r2SCAN predicts that Zn$_2$GeS$_4$ (space group No. 82) has a crystallographic density D$_x$ of 3.81 g/cc, a ΔE vs. competing phases of 19 meV/atom and a cohesive energy E$_c$ of 3.38 eV/atom. r2SCAN+rVV10 gives monoclinic Cr$_3$Se$_4$ a magnetic moment of 1.4 μ_B/atom. r2SCAN gives In3Sn (space group C2/m) an E$_{form}$ of 0.1 eV/atom. r2SCAN+rVV10 predicts that Cu2ZnSiS4 (space group Pmn21) has a volume per atom of 18 A^3/atom. Measurements on it find a volume of 18.26 Å³/atom (296 K, diffraction). r2SCAN+rVV10 gives ZrSe$_3$ (space group No. 11) a volume per atom of 24 A^3/atom. As measured, it has a volume of 23.74 Å³/atom (diffraction). r2SCAN predicts that AuDyGe (space group No. 186) has an E$_{form}$ of -0.9 eV/atom. r2SCAN gives Al$_2$ZnAu$_7$(112) surface (space group No. 139) a WF of 4.7 eV. r2SCAN gives LaRu2Si2 (space group I4/mmm) an E$_{form}$ of -0.9 eV/atom. r2SCAN predicts that Ba3GaO5 (space group I4/mcm) has a highest magnetic moment on any atom of 0.51 μ_B, a saturation magnetic polarisation J$_s$ of 0.08 T, a magnitude of the spin polarization at the Fermi level of 100 % and a magnetic energy difference ΔE = E$_{other}$ − E$_{FM}$ (lowest-energy other order) of 31 meV per magnetic atom. r2SCAN predicts that Nb$_2$Ta$_3$B$_6$ (space group No. 65) has a magnetic moment of 0.0 μ_B/atom. r2SCAN+rVV10 gives ThTl$_2$Te$_3$(10$\bar{1}$) surface (space group No. 12) a surface energy σ of 0.4 J/m². r2SCAN predicts that NbErSi (space group No. 129) has a B$_0$ of 113 GPa. r2SCAN+rVV10 gives ZrCl$_4$(20$\bar{1}$) surface (space group No. 13) a surface energy σ of 0.2 J/m². r2SCAN predicts that YBO$_3$ (space group No. 63) has a volume per atom of 11 A^3/atom. In the lab, YBO3 (Cmcm) shows a volume of 10.89 Å³/atom (diffraction). r2SCAN predicts that LiZnP (space group F-43m) has a shear modulus of 41 GPa and an elastic modulus of 104 GPa. r2SCAN+U predicts that NiAlW2O8 (space group P1) has an E$_{form}$ of -2.3 eV/atom. r2SCAN+rVV10 predicts that In$_3$LiAs$_2$S$_2$ (space group No. 115) has a calculated band-gap energy of 0.8 eV. r2SCAN+rVV10 predicts that Be$_2$ZnTe$_3$(101) surface (space group No. 9) has a surface energy σ of 0.5 J/m². r2SCAN gives AlNbHf$_2$(111) surface (space group No. 63) a surface energy σ of 2.2 J/m². r2SCAN predicts that GaCr$_5$ (space group No. 65) has a crystallographic density D$_x$ of 6.84 g/cc, a ΔE vs. competing phases of 18 meV/atom, a cohesive energy E$_c$ of 3.41 eV/atom and a total DOS at the Fermi energy of 0.04 per eV per atom. r2SCAN gives InNbHfC (space group No. 186) a B$_0$ of 157 GPa. r2SCAN+rVV10 gives BiAlCdTe(11$\bar{2}$0) surface (space group No. 160) an ionisation energy of 5.0 eV. LDA gives PtSbS (space group No. 198) (compare: mixture) a DFT-LDA bandgap E$_g$ of 0.00 eV. Experimentally, it has a band gap of 0 eV (a metal, no gap). r2SCAN predicts that FeCo4Al (space group C2/m) has a highest magnetic moment on any atom of 2.99 μ_B, a saturation magnetic polarisation J$_s$ of 1.64 T, a magnitude of the spin polarization at the Fermi level of 60 % and a magnetic energy difference ΔE = E$_{other}$ − E$_{FM}$ (lowest-energy other order) of 58.6 meV per magnetic atom.